DFT results

| Formula | Space group | Case | Method | Remark | Result | experiment |
|---|---|---|---|---|---|---|
| In₄La | Imma, No. 74 | - | r2SCAN | - | volume 26.7 Å³ per atom | - |
| InS₆Sc₃ | R3, No. 146 | - | r2SCAN+rVV10 | - | net moment 0.00 μB per atom | - |
| IrO₉V₃ | C2/c, No. 15 | - | HSE06 | - | theoretical least direct gap 1.71 eV | - |
| BrN₃Rb₂ | P4/mbm, No. 127 | - | r2SCAN+rVV10 | - | net moment 0.00 μB per atom | - |
| Cd₁₆CrMg₈Se₃₂Zn₇ | C2, No. 5 | - | r2SCAN+rVV10 | - | energy of formation -0.91 eV per atom | - |
| Ga₂Hf₂In | P4/mbm, No. 127 | - | r2SCAN | - | volume 18.8 Å³ per atom | - |
| Ag₂MgS₄Si | I4̄2m, No. 121 | - | HSE06 (on a learned potential's structures, which DFT didn't relax again where its forces were small, with any size correction from that potential's own relaxations, and in HSE06's lattice) | - | migration barrier for Ag by vacancies in all three directions, by HSE06 1.419 eV | - |
| Bi2OF4 | C2/c | - | r2SCAN | - | electronic permittivity by r2SCAN 3.80 | - |
| AuBr₅Cs₂ | P4/mmm, No. 123 | - | r2SCAN+rVV10 | - | theoretical band gap 0.00 eV | - |
| zircon-type ScVO4 | I41/amd | - | r2SCAN | - | volume 11.7 Å³ per atom | volume = 11.79 Å³/atom (296 K, diffraction) |
| CdHg₂SeTe₂ | Cmc2₁, No. 36 | - | r2SCAN+rVV10 | - | bulk modulus 46 GPa | - |
| alpha-B2O3 | P3121 | - | r2SCAN+rVV10 | - | bulk modulus 60 GPa | B2O3 (Cmc21): bulk modulus = 169 GPa (powder, synchrotron X-ray diffraction in a diamond anvil cell) |
| Mo₂O₆Sc | P2₁/c, No. 14 | - | r2SCAN | - | largest atomic moment 0.14 μB; magnetisation 0.06 T; size of the spin polarisation at Fermi level 2 % | - |
| CrMg₈O₃₂P₈Sr₃ | P1̄, No. 2 | - | PBE0 | the magnetic order is undecided | largest atomic moment 3.26 μB; magnetisation 0.07 T | - |
| ordered Mg₀.₅Zn₀.₅Se | I4̄2d, No. 122 | (100) face | r2SCAN | - | surface energy 0.67 J/m² | - |
| MnP-type GePd | - | isolated Cr impurity | r2SCAN | - | heat of solution of Cr 0.24 eV; heat of solution of Cr at saturation 0.26 eV; change of volume by one atom of Cr -0.9 Å³ | - |
| CoCu₂O₂S₂Sr₂ | I4/mmm, No. 139 | - | r2SCAN+rVV10 | - | largest atomic moment 2.35 μB; magnetisation 0.00 T | ordered moment = 3.81 μB (for Co, powder neutron diffraction) |
| ordered CaHg₀.₅Zn₀.₅S₂ | I4̄2m, No. 121 | - | r2SCAN | - | density 3.71 g/cm³; energy above competing phases 216 meV/atom; cohesive energy 3.56 eV/atom | - |
| ordered Cd₀.₂₅Zn₀.₇₅Se | P4̄3m, No. 215 | - | r2SCAN | - | energy of formation -0.81 eV per atom | - |
| Co₃Si | P6₃/mmc, No. 194 | - | r2SCAN | - | energy of the cheapest swap of two unlike atoms 0.07 eV | - |
| Hg5SeS4 | R3m | - | r2SCAN+rVV10 | - | volume 26.3 Å³ per atom | - |
| GaO₇SbY₂ | Imma, No. 74 | - | HSE06 | - | theoretical least direct gap 4.35 eV | - |
| CuNi₂Y₆ | Immm, No. 71 | - | PBEsol | - | bulk modulus 62 GPa | - |
| O₁₃Ti₈ | P1̄, No. 2 | - | r2SCAN | - | volume 10.7 Å³ per atom | - |
| CaNi₃ | R3̄m, No. 166 | (101̄1) face | r2SCAN | - | surface energy 1.44 J/m² | - |
| ScSn₃ | Pm3̄m, No. 221 | - | r2SCAN+rVV10 | - | net moment 0.00 μB per atom | - |
| FeIr₂U | P4/mmm, No. 123 | - | r2SCAN | - | volume 16.0 Å³ per atom | - |
| gadolinium aluminum garnet (Al₅Gd₃O₁₂) | - | - | r2SCAN | - | energy of formation -3.52 eV per atom | - |
| FeB-type HfSi | Pnma, No. 62 | - | PBEsol | - | volume 16.7 Å³ per atom | volume = 16.97 Å³/atom (diffraction) |
| AsPdSr | P6₃/mmc, No. 194 | (0001) face | r2SCAN | - | work function 1.46 eV | - |
| CaGa2P2 | P63/mmc | (10-11) surface | r2SCAN | may be polar | surface energy 0.95 J/m² | - |
| Ag₂CoO₅ | C2/c, No. 15 | (101̄) face | r2SCAN | on (10−1), next to O | energy of H2's fragments side by side in r2SCAN -4.21 eV | - |